DFT results

r²SCAN gives PtNiSi [P63/mmc] (at 10 GPa) a total DOS at the Fermi energy of 0.455 states/eV per atom.
PET-OMat-S (machine-learned potential) gives Mo2TiCN2 [P-3m1] a lowest optical phonon frequency at Γ (imaginary shown as negative) of -34.71 cm-1.
PET-OMat-S (machine-learned potential) predicts that NiPdCs4As4 [C2/m] has a lowest optical phonon frequency at Γ (imaginary shown as negative) of 35.46 cm-1.
RPBE+D3 gives ordered Ga0.5Al0.5Sb [Cm] a harmonic average of the effective mass of holes over crystal directions of 0.107 mₑ.
AM05 gives InTlNa2 [F-43m] a calculated band gap of 0.0 eV.
PBEsol gives HfSi3C3Sn [P3m1] a near-Fermi-level density of states (DOS, window half-width ≈ 0.2 eV) of 0.337 states/eV per atom.
PBE predicts that V3TaO8 [Cmmm] has a volumetric mass density of 6.065 g/cc, a mean distance to the closest neighbouring atom of 1.954 Å, a unit-cell parameter a of 6.548 Å, a b lattice parameter of 6.584 Å, a c lattice constant of 5.865 Å and a mean Ta-site bond distance (CN = 6) of 2.001 Å.
PBE gives ordered Ba0.5Ca0.5SnO3 [P4/mmm] a lowest optical phonon frequency at Γ (imaginary shown as negative) of -125.8 cm-1.
PBEsol gives a sheet of Sn3V2O8 (+3.6% biaxial strain in its plane) an electron band mass of 1.47 mₑ.
MACE-MPA-0 (machine-learned potential) gives VTaCu6Se8 [P-4m2] (+2% biaxial strain in the (001) plane, other dimensions held) an E_strained − E_unstrained of 4.536 meV atom⁻¹ and a mean in-plane stress σ_∥ (positive = tensile) of 1.508 GPa.
SevenNet-l3i5 (machine-learned potential) gives Ti3NbO8 [C2/m] a formation energy per atom of -2.9 eV per atom.
GW (G0W0 from PBEsol) predicts that ordered Hg0.25Cd0.75S0.5Se0.5 [P3m1] (+2% biaxial strain in the (0001) plane) has a calculated band gap of 0.6 eV.
PBEsol predicts that Nb5HfCN5 [P3m1] has a near-Fermi-level density of states (DOS, window half-width ≈ 0.4 eV) of 0.407 states/eV per atom.
PBE+D3(BJ) predicts that ReMoS3Se [P3m1] (-1.5% biaxial strain in the (0001) plane) has a near-Fermi-level density of states (DOS, window half-width ≈ 0.2 eV) of 0.331 states/eV per atom, an E_strained − E_unstrained of 4.548 meV atom⁻¹ and a mean in-plane stress σ_∥ (positive = tensile) of -3.075 GPa.
rev-vdW-DF2 gives Pb2OSe [P-4m2] (on the lattice of Pb2OS) a mean distance to the closest neighbouring atom of 2.716 Å and a mean Se-site bond distance (CN = 4) of 2.716 Å.
PBEsol gives a sheet of WMoS4 an electron affinity of 4.0 eV.
r²SCAN gives MoW2N3 [Imm2] (-1.2% biaxial strain in the (001) plane) a longest W bond length in the first coordination shell of 2.214 Å and an out-of-plane strain ε_⊥ for the (001) orientation of 0.885 %.
HSEsol gives WMoSTe3 [P3m1] (+1% uniaxial strain along [11-20]) a calculated band gap of 0.8 eV.
PBE gives CuPt-ordered InGaSb2 [R3m] (-0.75% biaxial strain in the (0001) plane) an out-of-plane strain ε_⊥ for the (0001) orientation of 0.380 %.
When GaN (F-43m) is measured, the highest zone-centre phonon is 552 cm⁻¹. PBEsol predicts that rock-salt gallium(III) nitride (remark: without LO-TO splitting) has a highest optical phonon frequency at Γ of 242 cm-1.
PET-OMAD-S (machine-learned potential) predicts that Y2BAlN4 [Pmm2] (remark: without LO-TO splitting) has a highest optical phonon frequency at Γ of 932 cm-1.
PBEsol gives CoFe3S2Se2 [Pm] (-2% uniaxial strain along [100]) a unit-cell parameter a of 5.016 Å, a b lattice parameter of 3.310 Å, a c lattice constant of 6.316 Å, a volumetric mass density of 7.199 g/cc, a mean distance to the closest neighbouring atom of 2.195 Å and a min. Co–1NN distance of 2.194 Å.
LDA gives Fe3TiO6 [R3] a near-Fermi-level density of states (DOS, window half-width ≈ 0.2 eV) of 0.514 states/eV per atom, a spin polarization ratio near the Fermi energy of -67.15 % and a maximum local spin moment of 3.306 μB.
vdW-DF predicts that ordered HgSe0.5Te0.5 [R-3m] (on the lattice of Cd2SeTe) has a near-Fermi-level density of states (DOS, window half-width ≈ 0.2 eV) of 0.610 states/eV per atom and a mean Fermi speed of 4.810 10⁵ m/s.
PBE gives SnGe3O8 [Cmmm] (-4.5% uniaxial strain along [001], other dimensions held) a mean distance to the closest neighbouring atom of 1.884 Å, a min. Sn–1NN distance of 1.999 Å and a longest Sn bond length in the first coordination shell of 2.070 Å.
PBEsol gives ZnSn4Se5 [I4/mmm] a near-Fermi-level density of states (DOS, window half-width ≈ 0.2 eV) of 0.105 states/eV per atom.
PBEsol gives wurtzite CdS [P63mc] (-0.8% uniaxial strain along [11-20]) an E_strained − E_unstrained of 0.290 meV atom⁻¹ and a σ_uniaxial (tensile > 0) of -0.401 GPa.
When Au (Fm-3m) is measured, the shear modulus is 27 GPa and the Young's modulus is 74.5 GPa (polycrystal, cast). vdW-DF-cx gives gold [Im-3m] a mean Fermi speed of 14.26 10⁵ m/s, a modulus of rigidity (Hill average) of 23.32 GPa, a Young's modulus (Voigt–Reuss–Hill average) of 66.76 GPa, a C11 of 162.3 GPa, a C12 of 161.8 GPa and a C44 of 76.52 GPa.
PBE predicts that Ta5As6 [P63/mcm] has a near-Fermi-level density of states (DOS, window half-width ≈ 0.4 eV) of 0.465 states/eV per atom.
rev-vdW-DF2 predicts that NbReS2Se2 [P3m1] has a formation energy per atom of -0.7 eV per atom.
PBE predicts that WTiO5 [Pmm2] has an average volume per atom of 14 Å³ per atom.
PET-OMAD-S (machine-learned potential) gives ZrNbN2 [Pmm2] a formation energy per atom of -1.5 eV per atom.